Within DFT (PBE), Heusler FeCo2In (-1% uniaxial strain along [111]) is found to have a calculated band gap of 0.0 eV. Within HSE06 hybrid DFT, MoSO6 (Pmn2_1, No. 31) (at 1.5 GPa) (remark: doubtful: the gap is so narrow that the bands may be crossed or inverted) is found to have a calculated band gap of 0.1 eV. Within HSE06 hybrid DFT, Cd2PI (P3m1) (-1.6% biaxial strain in the (0001) plane) is found to have a calculated band gap of 0.7 eV. Within DFT (PBEsol), CdCO3 (R-3c) (on the lattice of MgCO3) is found to have a calculated band gap of 3.6 eV. Within DFT (PBEsol), V6FeAu (Pm-3, No. 200) (+2.4% shear strain between [110] and [001]) is found to have a calculated band gap of 0.0 eV. FeVO4 (Cmmm) was studied in DFT (PBEsol), where its calculated band gap equals 0.0 eV. When FeVO4 (phase I, P-1) is measured, the band gap is 2.1 eV. Within HSE06@PBE, InAl2P3 (Cmc21) (-1.5% biaxial strain in the (001) plane) (remark: doubtful: the k-points may have missed a band edge, or a crossing of bands) is found to have a calculated band gap of 2.6 eV. Within HSE06 hybrid DFT, wurtzite SiGe (P63mc) (+3.6% biaxial strain in the (0001) plane) is found to have a calculated band gap of 0.4 eV. In experiments on Si0.5Ge0.5 (alloy, amorphous), the optical gap is 1.43 eV (film, hydrogenated a-Si,Ge:H, about 50 at.% Ge, magnetron sputtered, Tauc plot). ordered Ge0.25Si0.75O2 (Immm, No. 71) was studied in HSE06 hybrid DFT, where its calculated band gap equals 6.0 eV. NbTi3O8 (Immm, No. 71) (-1.5% biaxial strain in the (001) plane) was studied in GFN1-xTB (tight binding), where its calculated band gap equals 0.0 eV. Within PBE+U, La2NiZnS6 (R-3, No. 148) is found to have a calculated band gap of 0.0 eV. Within r2SCAN meta-GGA, Ba4Zr3SnO12 (P4/mmm) (-2% biaxial strain in the (001) plane) is found to have a calculated band gap of 3.6 eV. Within GW (G₀W₀@PBE), hexagonal BN is found to have a calculated band gap of 4.9 eV. As measured, it has a band gap of 5.96 eV (hexagonal, indirect). Within GW (G₀W₀@PBE), gamma-In2S3 (P-3m1) is found to have a calculated band gap of 1.1 eV. Experimentally, In2S3 (γ, P-3m1) has an optical gap of 1.88 eV (300 K, As-doped, absorption). ordered GaAs0.5P0.5 (Cm, No. 8) (+1% uniaxial strain along [001]) was studied in HSE06@PBE, where its calculated band gap equals 1.9 eV. Experiment gives unstrained GaAs0.5P0.5 (alloy, F-43m) a band gap of 2.0 eV (300 K). ordered K0.5Li0.5Se (P6_3/mmc, No. 194) (on the lattice of KLiS2) was studied in HSE06@PBE, where its calculated band gap equals 1.7 eV. Ga4Al4N7As (Pm, No. 6) was studied in PBE+D3, where its calculated band gap equals 0.0 eV. Within HSE06@PBE, InGaAlP3 (P3m1) (+2% biaxial strain in the (10-10) plane) is found to have a calculated band gap of 1.8 eV. Si8C5Ge3 (Pm, No. 6) was studied in PW91, where its calculated band gap equals 0.0 eV. Within HSE06@PBE, a sheet of SnTe (+1.5% uniaxial strain in its plane, at right angles to a shortest lattice vector, other dimensions held) (remark: doubtful: the k-points may have missed a band edge, or a crossing of bands) is found to have a calculated band gap of 0.8 eV. Within HSE06 hybrid DFT, K2TaNbO6 (R3m) (-0.75% biaxial strain in the (0001) plane) is found to have a calculated band gap of 3.5 eV. Measurements on unstrained KTa0.5Nb0.5O3 (alloy) find a band gap of 3.6 eV. Within r2SCAN0, GeSi5 (C2/m, No. 12) (-4.5% uniaxial strain along [010]) is found to have a calculated band gap of 1.1 eV. Within HSE03, Sc4YBN6 (P3m1) is found to have a calculated band gap of 1.6 eV. Within mBJ, Ge7Si5 (Cm, No. 8) is found to have a calculated band gap of 0.8 eV.